Computed values

formula & symmetry & case & lab value & theory & result \\
\hline
GaAl2N3 & P63mc & +1% biaxial strain in the (0001) plane & GaAl2N3 (alloy, P63mc): band gap 4.87 eV (film, optical transmittance and reflectance) & DFT-r2SCAN & calculated lowest direct bandgap 3.700 eV \\
γ-TaNO & - & -4.5% uniaxial strain along [001] & unstrained TaNO (C2/m): smallest direct gap 2.59 eV (powder, optical) & HISS+SOC & calculated lowest direct bandgap 4.207 eV \\
AgCaTeI & #166 & - & - & SCAN & calculated lowest direct bandgap 2.266 eV \\
rhombohedral bismuth selenide & #166 & -1.2% uniaxial strain along [11-20] & unstrained Bi2Se3 (trigonal layered, R-3m): band gap 0.2 eV (optical measurement) & sX-LDA & calculated lowest direct bandgap 0.649 eV \\
Ba2GaO3Br & P4/nmm & on the lattice of Ba2InO3Br & - & DFT-HSE06 & calculated lowest direct bandgap 2.946 eV \\
Ti$_{2}$HgCl$_{4}$ (titanium mercury chloride) & #12 & at 1.5 GPa & - & HISS+SOC & calculated lowest direct bandgap 0.983 eV \\
RaLi$_{2}$GeSe$_{4}$ & #121 & -0.8% biaxial strain in the (001) plane & - & DFT-HSE06 & calculated lowest direct bandgap 2.415 eV; E$_{strained}$ − E$_{unstrained}$ 0.672 meV per atom; mean in-plane stress σ$_{∥}$ (positive = tensile) -0.504 GPa \\
CsBrF$_{2}$ & #166 & -0.75% biaxial strain in the (0001) plane & - & AM05 & calculated lowest direct bandgap 3.257 eV \\
Li2MgGeSe3S & P1 & - & - & B3LYP & calculated lowest direct bandgap 3.459 eV \\
GaAlZnSe$_{3}$Te & #1 & - & - & HSE12 & calculated lowest direct bandgap 2.870 eV \\
SrGa2O4 & P21 & on the lattice of SrAl2O4 & - & DFT-HSE06 & calculated lowest direct bandgap 4.973 eV \\
lead metasilicate (PbSiO$_{3}$) & #221 & -4.5% biaxial strain in the (001) plane & - & LC-ωPBE & calculated lowest direct bandgap 8.027 eV \\